r2SCAN meta-GGA predicts that ordered Hg$_{0.5}$Mg$_{0.5}$Se in P6$_3$mc (remark: doubtful: it includes the strain energy of another functional's geometry) has a formation enthalpy of -0.86 eV per atom.

GGA-PBEsol gives a sheet of GeP (+0.5% biaxial strain in its plane) a hole eff. mass (directional harmonic avg.) of 0.504 m₀, an E$_{strained}$ − E$_{unstrained}$ of 0.463 meV/atom and a mean in-plane 2D stress (positive = tensile) of 0.482 N/m.

Tersoff (force field) predicts that ordered Ge$_{0.2}$Si$_{0.8}$ in C2/m (+3% [010] uniaxial strain, lateral dimensions fixed) has an E$_{strained}$ − E$_{unstrained}$ of 9.850 meV/atom and an axial stress under uniaxial loading (tensile positive) of 5.035 GPa.

BLYP gives HfGeSi2O8 in I-4m2 (+1.6% biaxial strain in the (001) plane, other dimensions held) a computed direct band gap of 0.783 eV.

Measurements on Ga2AlN3 (alloy, P63mc) find a band gap of 4.09 eV (film, photoluminescence peak). HSE06@PBE gives Ga2AlN3 in Cc a computed electronic band gap of 3.83 eV.

SCAN predicts that ZrCu$_2$Hg in Fm$\bar{3}$m has a formation enthalpy of -0.22 eV per atom.

GGA-PBE predicts that a sheet of Bi2As2SeS3Te2 (on the lattice of Bi2Sb2SeS3Te2) has a mean nearest-neighbor separation of 2.653 Å, a thickness excluding van der Waals radii of 6.700 Å and a mean As-site bond distance (CN = 3) of 2.568 Å.

DFT-LDA predicts that AuAlBr$_4$ in R$\bar{3}$m has a formation enthalpy of -0.72 eV per atom.